Calculated properties

Compound	Space group	Case	measured	Method	Result
C₄H₅BrClN₃	P-1	-	-	r2SCAN+D3(BJ)	cell length a 5.834 Å; length of lattice vector b 7.179 Å; unit-cell edge length c 8.347 Å; ρ 2.114 g/cc; mean nearest-neighbor separation 1.239 Å; distance from bromine to the closest atom in its first coordination shell 1.881 Å
ordered Sn₀.₅Ge₀.₅Se₀.₅Te₀.₅	Pm	biaxially strained by +3% in the (001) plane	-	r2SCAN+rVV10	cell length a 4.866 Å; length of lattice vector b 4.227 Å; unit-cell edge length c 11.37 Å; ρ 5.652 g/cc; mean nearest-neighbor separation 2.708 Å; distance from germanium to the closest atom in its first coordination shell 2.518 Å
Sr₄CuAg₃Zn₂	Cm	biaxially strained by +2% in the (001) plane	-	DFT-r2SCAN	cell length a 7.796 Å; length of lattice vector b 9.847 Å; unit-cell edge length c 7.556 Å; ρ 5.252 g/cc; mean nearest-neighbor separation 2.855 Å; distance from strontium to the closest atom in its first coordination shell 3.280 Å
perovskite KNiF₃	-	-	a = 4.013 Å (E2_1 (perovskite type)), density 3.986 g/cm³ (cubic perovskite, 298 K, X-ray density)	DFT-r2SCAN	cell length a 3.994 Å; ρ 4.035 g/cc; mean nearest-neighbor separation 2.162 Å
RbHg₂ScTe₄	I222	-	-	DFT-HSE06	cell length a 7.311 Å; length of lattice vector b 9.199 Å; unit-cell edge length c 9.727 Å; ρ 5.290 g/cc; mean nearest-neighbor separation 2.838 Å; distance from mercury to the closest atom in its first coordination shell 2.657 Å
Tl2CuMnCl6	C2/m	spins parallel	-	DFT-PBEsol	cell length a 11.77 Å; length of lattice vector b 6.803 Å; unit-cell edge length c 6.803 Å; ρ 5.531 g/cc; mean nearest-neighbor separation 2.589 Å
BaPb₄Se₅	Immm	-	-	DFT-HSE06	cell length a 4.420 Å; length of lattice vector b 6.267 Å; unit-cell edge length c 22.19 Å; ρ 7.353 g/cc; mean nearest-neighbor separation 3.075 Å
WSi₄C₅	P3m1	-	-	DFT-r2SCAN	cell length a 3.090 Å; unit-cell edge length c 13.13 Å; ρ 5.450 g/cc; mean nearest-neighbor separation 1.899 Å
C31H16Br2N9	P-1	at 3 GPa	C31H16Br2N9 (P-1): a = 8.036, b = 13.04, c = 14.207 Å (single crystal, 293 K, single-crystal X-ray diffraction, on the paper's own axes)	r2SCAN+D3(BJ)	cell length a 7.520 Å; length of lattice vector b 12.07 Å; unit-cell edge length c 13.84 Å; ρ 1.887 g/cc; mean nearest-neighbor separation 1.187 Å; distance from hydrogen to the closest atom in its first coordination shell 1.071 Å
Cd5SSeTe3	R3m	R3m order with 14% unlike pairs	-	DFT-r2SCAN	cell length a 4.486 Å; unit-cell edge length c 54.88 Å; ρ 5.499 g/cc; mean nearest-neighbor separation 2.707 Å
MoCoNi₂Si₅	Imm2	biaxially strained by -2% in the (100) plane	-	DFT-r2SCAN	cell length a 3.850 Å; length of lattice vector b 3.713 Å; unit-cell edge length c 16.34 Å; ρ 5.866 g/cc; mean nearest-neighbor separation 2.295 Å; distance from cobalt to the closest atom in its first coordination shell 2.294 Å
CrGaB₂O₆	R-3	-	-	DFT-PBEsol	cell length a 4.582 Å; unit-cell edge length c 14.17 Å; ρ 4.628 g/cc; mean nearest-neighbor separation 1.504 Å; distance from chromium to the closest atom in its first coordination shell 1.989 Å; largest Cr–ligand distance in the first coordination shell 1.989 Å
MnAg₃Se₄	I-42m	non-spin-polarized	-	DFT-PBEsol	cell length a 5.851 Å; unit-cell edge length c 10.96 Å; ρ 6.144 g/cc; mean nearest-neighbor separation 2.355 Å
ZrAu3	Pmmn	-3% biaxial strain in the (010) plane	ZrAu3 (Pmmn): a = 4.802 Å (polycrystal, X-ray Rietveld refinement, on the paper's own axes)	DFT-r2SCAN	cell length a 4.695 Å; length of lattice vector b 6.432 Å; unit-cell edge length c 4.768 Å; ρ 15.73 g/cc; mean nearest-neighbor separation 2.851 Å; distance from gold to the closest atom in its first coordination shell 2.845 Å
CdHfF₆	R-3	at 6 GPa	-	DFT-HSE06	cell length a 5.000 Å; unit-cell edge length c 15.11 Å; ρ 6.163 g/cc; mean nearest-neighbor separation 2.017 Å; mean Hf-site bond distance (CN = 6) 1.992 Å
KRb₂Ag₃O₆	C2/m	-	-	DFT-r2SCAN	cell length a 9.592 Å; length of lattice vector b 11.94 Å; unit-cell edge length c 8.025 Å; ρ 5.186 g/cc; mean nearest-neighbor separation 2.233 Å; β (conventional cell) 118.6 °
MoNiAg₂Al₆	Amm2	[100] axis strained uniaxially by -1%	-	DFT-r2SCAN	cell length a 4.436 Å; length of lattice vector b 4.445 Å; unit-cell edge length c 15.06 Å; ρ 5.953 g/cc; mean nearest-neighbor separation 2.585 Å; distance from aluminum to the closest atom in its first coordination shell 2.451 Å
Pt₄Cu₃Al	I4/mmm	-	-	DFT-r2SCAN	cell length a 3.983 Å; unit-cell edge length c 13.73 Å; ρ 15.21 g/cc; mean nearest-neighbor separation 2.618 Å; distance from copper to the closest atom in its first coordination shell 2.612 Å; largest Cu–ligand distance in the first coordination shell 2.816 Å
Ni₄Au₂CuAgPb₈	C2/m	at 3 GPa	-	DFT-r2SCAN	cell length a 10.57 Å; length of lattice vector b 8.496 Å; unit-cell edge length c 9.010 Å; ρ 12.44 g/cc; mean nearest-neighbor separation 2.643 Å; distance from lead to the closest atom in its first coordination shell 2.620 Å
Ba₃BiO	Pm-3m	biaxially strained by +1% in the (111) plane	-	DFT-r2SCAN	cell length a 5.467 Å; ρ 6.475 g/cc; mean nearest-neighbor separation 2.955 Å; distance from oxygen to the closest atom in its first coordination shell 2.733 Å; largest O–ligand distance in the first coordination shell 2.733 Å; εzz (z normal to the (111) plane) -0.725 %
Co₄PtRh₃	R3m	at 10 GPa	-	DFT-r2SCAN	cell length a 2.607 Å; unit-cell edge length c 50.01 Å; ρ 12.51 g/cc; mean nearest-neighbor separation 2.487 Å; distance from platinum to the closest atom in its first coordination shell 2.607 Å; largest Pt–ligand distance in the first coordination shell 2.795 Å
Sb₂SO₅	Cm	at 5 GPa	-	DFT-HSE06	cell length a 6.272 Å; length of lattice vector b 5.748 Å; unit-cell edge length c 6.440 Å; ρ 5.398 g/cc; mean nearest-neighbor separation 1.753 Å; mean radius of the first coordination shell around the antimony site 2.356 Å
Ba₂PtNiZn₆	Fm-3m	-	-	DFT-r2SCAN	cell length a 9.604 Å; ρ 6.903 g/cc; mean nearest-neighbor separation 2.552 Å
Ca2CuGe2	C2/m	+1% uniaxial strain along [100]	-	DFT-r2SCAN	cell length a 10.68 Å; length of lattice vector b 4.343 Å; unit-cell edge length c 10.56 Å; ρ 4.487 g/cc; mean nearest-neighbor separation 2.731 Å; distance from germanium to the closest atom in its first coordination shell 2.502 Å